Computed values

Pt7Ag5 (C2/m) was studied in r2SCAN, where its enthalpy of formation equals -0.05 eV per atom.
The (100) face of CaIrCoSi₂ (I4̄m2, tetragonal) (film 4.0 angstroms in thickness) was studied in PBEsol+SOC, where its surface energy per unit area equals 1.94 J/m².
MgLa₂YO (P4/mmm, tetragonal) was studied in BEEF-vdW, where its DOS near EF (about ±0.4 eV) equals 0.912 states/eV per atom.
A neutral oxygen-site vacancy (V_{O}) (6-fold site) in Ba₃Y₂MoO₉ (P3̄m1, trigonal) (30-atom host supercell) was studied in TM, where its total spin magnetic moment of the cell equals 1.924 μ_B and its max. atomic spin moment ms equals 0.536 μ_B.
Within HSE06, BeZnTe₂ (I4̄2d, tetragonal) is found to have a theoretical largest Eg near the Fermi energy of 2.792 eV and a theoretical energy gap between occupied and unoccupied states of 2.792 eV.
A neutral chlorine-site vacancy (V_{Cl}) in Fr₂NiCl₆ (Fm3̄m, cubic) (36-atom host supercell) was studied in HSE06, where its theoretical largest Eg near the Fermi energy equals 1.837 eV, its theoretical energy gap between occupied and unoccupied states equals 1.837 eV, its total spin magnetic moment of the cell equals 1 μ_B and its max. atomic spin moment ms equals 0.986 μ_B.
La substituting for K in KNbO3 (Pm) (1 in 6) was studied in HSE06, where its theoretical largest Eg near the Fermi energy equals 3.089 eV and its theoretical energy gap between occupied and unoccupied states equals 0.000 eV.
A neutral As interstitial in Ca8As5P (I-4) (28-atom cell) was studied in N12-SX, where its DOS near EF (about ±0.4 eV) equals 0.142 states/eV per atom.
Within HSE06, Ga3B2As5 (Imm2) is found to have a theoretical largest Eg near the Fermi energy of 1.337 eV and a theoretical energy gap between occupied and unoccupied states of 1.337 eV.
PdGaAl (I4mm, tetragonal) was studied in r2SCAN, where its lattice constant a equals 3.347 angstrom, its unit-cell parameter c equals 8.024 angstrom, its mass per unit volume equals 7.507 g/cc, its ⟨dNN⟩ equals 2.634 angstrom and its shortest interatomic distance equals 2.613 angstrom.
A neutral oxygen-site vacancy (V_{O}) (next to 3 Mg and 3 Ni) in Mg₂NiO₃ (P3̄m1, trigonal) (54-atom host supercell) was studied in BEEF-vdW, where its total spin magnetic moment of the cell equals 16 μ_B and its max. atomic spin moment ms equals 1.552 μ_B.
Within PBEsol, the (112̄0) face of InGa₃N₂Sb₂ (R3m, rhombohedral) (film 5.7 angstroms in thickness) is found to have an ionisation energy of 4.50 eV.
Within LDA+U, the (100) surface of TmFe2Si2 (I4/mmm) (3.9 Å film) is found to have a surface energy per unit area of 2.28 J/m².
Within PBEsol, IrPtB4 (Pmm2) is found to have a DOS near EF (about ±0.4 eV) of 0.330 states/eV per atom and an E_mix (ref. IrB₂ and PtB₂, both Pmmn) of 18.24 meV atom⁻¹.
Zr₈C₃N₂ (C2/m, monoclinic) was studied in HSE06, where its DOS near EF (about ±0.4 eV) equals 0.322 states/eV per atom.
A neutral Co-on-Fe antisite in FeRh4Co (Pmmm) (48-atom cell) was studied in r2SCAN, where its DOS near EF (about ±0.4 eV) equals 1.099 states/eV per atom, its spin polarisation of the electronic states near the Fermi level equals -2.92 % and its max. atomic spin moment ms equals 3.232 μ_B.
Within vdW-DF-cx, Ca₄Au₃Bi (R3̄m, rhombohedral) is found to have a volume of 24.7 Å³ per atom.
Within r2SCAN+SOC, SrLaTi₂O₆ (I4̄2m, tetragonal) is found to have a DOS near EF (about ±0.4 eV) of 0.293 states/eV per atom.
Within PBEsol, NpSb (Fm3̄m, cubic) is found to have a volume of 28.6 Å³ per atom. Measurements on it find a volume of 30.58 Å³/atom (diffraction).
MnRhCl6 (C2) was studied in rev-vdW-DF2, where its magnetic moment per atom equals 0.50 μ_B/atom.
Within PBEsol, the (100) face of PtPd₈Zn₂ (C2/m, monoclinic) (film 6.7 angstroms in thickness) is found to have a surface energy per unit area of 2.00 J/m².
A nitrogen-for-oxygen substitution (N_{O}) in LaOH (F4̄3m, cubic) (1/8 substitution) was studied in PBEsol, where its theoretical largest Eg near the Fermi energy equals 2.748 eV and its theoretical energy gap between occupied and unoccupied states equals 0.000 eV.
Within PBEsol, the (101) face of Hf₂Au₂In (P4₂/mnm, tetragonal) (film 10.2 angstroms in thickness) is found to have a DOS near EF (about ±0.2 eV) of 0.627 states/eV per atom.
Within rMGGAC, the (100) face of AgIBr₂ (C2/m, monoclinic) (film 7.4 angstroms in thickness) is found to have an E_vac − E_CBM of 4.68 eV.